Computed values

PBEsol gives MnS (Cmc21) (+3% shear strain between [100] and [010]) (remark: doubtful) a hole eff. mass (directional harmonic avg.) of 1.231 m_0.
PET-OMat-S (machine-learned potential) predicts that Ta<sub>3</sub>Ag (Pm-3n) has a formation enthalpy of 0.24 eV atom⁻¹.
HSE06@PBE gives ordered KAgSe<sub>0.5</sub>Te<sub>0.5</sub> (P4mm) a calculated band-gap energy of 1.44 eV.
PBE gives InAl<sub>2</sub>Bi<sub>3</sub> (P3m1) (cell parameters taken from InAl<sub>2</sub>Sb<sub>3</sub>) (remark: doubtful) an electronic density of states near the Fermi level (within about 0.2 eV) of 0.494 states/eV per atom.
PBE gives Cs<sub>2</sub>AuF<sub>4</sub> (I4/mmm) a formation enthalpy of -1.93 eV atom⁻¹.
PBE0@PBE gives a two-dimensional structure of ordered Hf<sub>0.5</sub>Zr<sub>0.5</sub>S<sub>2</sub> a calculated band-gap energy of 2.82 eV.
HSEsol gives Mg3O2S (P-3m1) a calculated band-gap energy of 1.47 eV.
HSE06@PBE predicts that a two-dimensional structure of ordered SnS<sub>0.5</sub>Se<sub>0.5</sub> has a conduction band minimum below the vacuum level of 3.19 eV.
PBE predicts that CoIr<sub>2</sub>Si<sub>6</sub> (P-3m1) (+1% uniaxial deformation along [1-100]) has an electronic density of states near the Fermi level (within about 0.2 eV) of 0.331 states/eV per atom, an E<sub>strained</sub> − E<sub>unstrained</sub> of 0.552 meV atom⁻¹ and a uniaxial stress (+ tensile, − compressive) of 1.227 GPa.
rSCAN gives WGe2 (I4/mmm) an electronic density of states near the Fermi level (within about 0.2 eV) of 0.221 states/eV per atom and a Fermi-surface average of v<sub>F</sub> of 4.729 10⁵ m/s.
r2SCAN+D3(BJ)-ATM predicts that InGa3N4 (Pm) has a softest optical mode frequency at q = 0 (negative if unstable) of 106.4 cm-1.
PBEsol predicts that CuSeO4 (Cmcm) (+1.5% uniaxial strain along [100], other dimensions held) has a total magnetic moment per atom of 0.17 Bohr magnetons per atom.
r2SCAN gives Zr<sub>4</sub>Al<sub>2</sub>CN (P-31m) (remark: doubtful: it includes the strain energy of another functional's geometry) a formation enthalpy of -1.02 eV atom⁻¹.
PBE+D3(BJ) gives SrSnPb<sub>2</sub> (P4/mmm) (at p = 0.5 GPa) a V/N of 30.1 Å³/atom.
optB88-vdW gives Ga<sub>5</sub>BN<sub>4</sub>P<sub>2</sub> (P3m1) an electronic density of states near the Fermi level (within about 0.4 eV) of 0.051 states/eV per atom.
PBEsol predicts that MgZn4O5 (R3m) (+2% biaxial strain in the (10-10) plane) has a cell length c of 40.19 Å, a density ρ of 5.039 g/cc, a mean distance to the closest neighbouring atom of 1.983 Å, a shortest center-to-vertex distance in the Zn coordination polyhedron of 1.985 Å, a longest center-to-vertex distance in the Zn coordination polyhedron of 1.995 Å and a lattice strain perpendicular to the (10-10) planes of -2.201 %.
PBEsol gives tetragonal lead titanate (P4mm) (under biaxial strain of -1% in the (001) plane) an E<sub>strained</sub> − E<sub>unstrained</sub> of 0.555 meV atom⁻¹ and a ⟨σ<sub>∥</sub>⟩ (tension positive) of -0.935 GPa.
PBEsol predicts that ordered Cd<sub>0.5</sub>Hg<sub>0.5</sub>S (P3m1) (remark: without LO-TO splitting) has an ω<sub>max</sub>(Γ) of 291 cm-1.
PBEsol predicts that Sr2MnFeO6 (P4/mmm) (+1.5% biaxial strain in the (001) plane, other dimensions held) has a total magnetic moment per atom of 0.67 Bohr magnetons per atom.
PBEsol predicts that AlN (aluminum nitride) (remark: without LO-TO splitting) has an ω<sub>max</sub>(Γ) of 713 cm-1. When AlN (F-43m) is measured, the highest zone-centre phonon is 646 cm⁻¹ (film, infrared spectroscopic ellipsometry).
PBEsol predicts that SnPbSi (P3m1) has a formation enthalpy of 0.36 eV atom⁻¹.
PET-OMat-S (machine-learned potential) gives Sn<sub>3</sub>Sb<sub>2</sub> (Pn-3m) (+2% biaxial strain in (001), no Poisson relaxation) an E<sub>strained</sub> − E<sub>unstrained</sub> of 4.927 meV atom⁻¹ and a ⟨σ<sub>∥</sub>⟩ (tension positive) of 1.005 GPa.
r2SCAN+D3(BJ) gives ScYN<sub>2</sub> (C2) (remark: doubtful) a CBM effective mass of 0.23 m_0.
PBEsol gives CuZnO<sub>2</sub> (R-3m) (at p = 12 GPa) a Fermi-surface average of v<sub>F</sub> of 2.462 10⁵ m/s, a spin polarization near E<sub>F</sub> of -72.00 % and an enthalpy difference with respect to the Cm structure of -78.14 meV atom⁻¹.
r2SCAN gives LuYO<sub>3</sub> (P3m1) a V/N of 12.9 Å³/atom.
PBE gives ordered Ga<sub>0.5</sub>In<sub>0.5</sub>As<sub>0.5</sub>Sb<sub>0.5</sub> (P3m1) a density ρ of 5.305 g/cc, a mean distance to the closest neighbouring atom of 2.595 Å, a length of lattice vector a of 4.373 Å, a cell length c of 7.206 Å and an average In-site bond length (4 nearest neighbors) of 2.731 Å.
LDA gives GeBi<sub>2</sub>Sb<sub>2</sub>Se<sub>7</sub> (P3m1) (under biaxial strain of -1% in the (0001) plane) a V/N of 25.2 Å³/atom.
r2SCAN gives InAl3N4 (Cm) (-3% uniaxial strain along [010]) an E<sub>strained</sub> − E<sub>unstrained</sub> of 10.06 meV atom⁻¹ and a uniaxial stress (+ tensile, − compressive) of -9.229 GPa.
r2SCAN predicts that zinc-blende Si<sub>0.5</sub>Ge<sub>0.5</sub> (F-43m) has a V/N of 21.3 Å³/atom.
LDA predicts that Pt<sub>5</sub>Ni<sub>3</sub> (Cmm2) (remark: doubtful: it includes the strain energy of another functional's geometry) has a formation enthalpy of 0.03 eV atom⁻¹.
PW91 predicts that Al5P2As2Sb (I-4m2) (remark: doubtful) has a hole eff. mass (directional harmonic avg.) of 0.414 m_0.
CHGNet 0.3.0 (machine-learned potential) predicts that kesterite MgCu<sub>2</sub>SnS<sub>4</sub> (under uniaxial strain of +1.5% in the [001] direction, other dimensions fixed) has an E<sub>strained</sub> − E<sub>unstrained</sub> of 0.833 meV atom⁻¹ and a uniaxial stress (+ tensile, − compressive) of 0.782 GPa.